{"compound": "rhombohedral CuCNSe", "space_group": "R3m, #160", "method": "PBE+D3", "atomic volume [Å³/atom]": 19.6}
{"compound": "trigonal ordered Sn0.625Si0.375", "space_group": "P3m1, #156", "method": "MACE-MPA-0 (machine-learned potential)", "atomic volume [Å³/atom]": 29.4}
{"compound": "Pt5Rh3", "space_group": "I4/mmm", "method": "PET-OMat-S (machine-learned potential)", "atomic volume [Å³/atom]": 15.0}
{"compound": "CdIn2SiO6", "space_group": "I4/m", "method": "LDA", "atomic volume [Å³/atom]": 11.0}
{"compound": "hexagonal ordered GaSe0.5S0.5", "space_group": "P63mc, #186", "method": "PBE+D3(BJ)", "atomic volume [Å³/atom]": 23.0}
{"compound": "AlB7N8", "space_group": "Pmm2", "method": "GFN1-xTB (tight binding)", "remark": "doubtful: it relaxed to a cell whose proportions differ from the given one's by over 8%", "atomic volume [Å³/atom]": 10.6}
{"compound": "cubic hafnia", "space_group": "Fm-3m, #225", "method": "SevenNet-0 (machine-learned potential)", "atomic volume [Å³/atom]": 10.9, "measured": "volume 11.15 Å³/atom (diffraction)"}
{"compound": "tetragonal WMgCd2O6", "space_group": "I4/m, #87", "method": "LDA+U", "atomic volume [Å³/atom]": 11.1}
{"compound": "Ni-diopside (NiCaSi2O6)", "system": "+2% [001] uniaxial strain", "method": "rigid-ion Morse (force field)", "atomic volume [Å³/atom]": 11.3, "measured": "unstrained NiCaSi2O6 (C2/c): volume 10.89 Å³/atom (diffraction)"}
{"compound": "trigonal MoHf2CN2", "space_group": "P3m1, #156", "system": "ε_biax = -1% in the (0001) plane", "method": "GGA-PBE", "atomic volume [Å³/atom]": 11.3}
{"compound": "hexagonal LiMg7", "space_group": "P-6m2, #187", "system": "ε_biax = -0.5% in the (0001) plane", "method": "GGA-PBEsol", "atomic volume [Å³/atom]": 21.8}
{"compound": "orthorhombic Al3Ga3Sb4As2", "space_group": "Pmm2, #25", "method": "GGA-PBEsol", "atomic volume [Å³/atom]": 26.8}
{"compound": "9R lithium metal", "space_group": "R-3m, #166", "system": "-1% [0001] uniaxial strain", "method": "r²SCAN", "atomic volume [Å³/atom]": 20.3, "measured": "unstrained Li (R-3m): volume 21.06 Å³/atom (20 K, diffraction)"}
{"compound": "trigonal InAgNi", "space_group": "P3m1, #156", "system": "+1% [1-100] uniaxial strain", "method": "CHGNet 0.3.0 (machine-learned potential)", "atomic volume [Å³/atom]": 16.6}
{"compound": "monoclinic AlPS2Te2", "space_group": "C2, #5", "system": "ε_biax = +3% in the (001) plane", "method": "PBE+D3", "atomic volume [Å³/atom]": 31.0}
{"compound": "Pt4GeSi3", "space_group": "Pm", "system": "+1.2% uniaxial strain along [100]", "method": "GGA-PBEsol", "atomic volume [Å³/atom]": 15.3}
{"compound": "trigonal TaSiC2", "space_group": "P3m1, #156", "method": "GGA-PBEsol", "atomic volume [Å³/atom]": 12.2}
{"compound": "hexagonal Ni6ZrSi6", "space_group": "P6/mmm, #191", "system": "-0.75% [0001] uniaxial strain", "method": "r²SCAN", "atomic volume [Å³/atom]": 12.1}
{"compound": "Ti2TaHfSi4", "space_group": "Pmmm", "system": "-1% biaxial strain in the (001) plane", "method": "GGA-PBE", "atomic volume [Å³/atom]": 15.6}
{"compound": "tetragonal SnCdTe2", "space_group": "P4mm, #99", "method": "rev-vdW-DF2", "atomic volume [Å³/atom]": 32.0}
{"compound": "GeS", "space_group": "R3m", "system": "+1.5% biaxial strain in the (0001) plane", "method": "AM05", "atomic volume [Å³/atom]": 20.2, "measured": "unstrained GeS (Pnma): volume 20.48 Å³/atom (diffraction)"}
{"compound": "monoclinic ordered SiS0.25Se1.75", "space_group": "C2, #5", "method": "r²SCAN", "atomic volume [Å³/atom]": 26.0}
{"compound": "tetragonal WSi2", "space_group": "I4/mmm", "method": "optB88-vdW", "atomic volume [Å³/atom]": 13.9, "measured": "volume 13.48 Å³/atom (diffraction)"}
{"compound": "tetragonal Al2Ca", "space_group": "I4/mmm, #139", "method": "AM05", "atomic volume [Å³/atom]": 21.4, "measured": "Al2Ca (Fd-3m): volume 21.49 Å³/atom (diffraction)"}
{"compound": "orthorhombic InSc3YN5", "space_group": "Imm2, #44", "system": "at 10 gigapascals", "method": "r²SCAN", "atomic volume [Å³/atom]": 11.8}
{"compound": "rhombohedral Ni3CoSi8", "space_group": "R-3m, #166", "system": "+2% [100] uniaxial strain", "method": "r2SCAN+rVV10", "atomic volume [Å³/atom]": 12.8}
{"compound": "hexagonal NiPtCo6", "space_group": "P-6m2, #187", "system": "-1.6% [0001] uniaxial strain", "method": "SevenNet-l3i5 (machine-learned potential)", "atomic volume [Å³/atom]": 11.4}
{"compound": "monoclinic NiPd2PtSi4", "space_group": "Pm, #6", "system": "ε_biax = +2% in the (010) plane", "method": "SevenNet-0 (machine-learned potential)", "atomic volume [Å³/atom]": 14.5}
{"compound": "rhombohedral In7P5As2", "space_group": "R3m, #160", "system": "-1.2% [0001] uniaxial strain", "method": "GFN1-xTB (tight binding)", "atomic volume [Å³/atom]": 26.8}
{"compound": "In3Ga2AlP6", "space_group": "Cm", "method": "GFN1-xTB (tight binding)", "atomic volume [Å³/atom]": 23.9}
{"compound": "CoAl3", "space_group": "P4/mmm", "method": "EAM (force field)", "atomic volume [Å³/atom]": 15.2}
{"compound": "hexagonal MoZrN2", "space_group": "P-6m2, #187", "system": "ε_biax = -1.5% in the (0001) plane", "method": "GGA-PBE", "atomic volume [Å³/atom]": 11.0}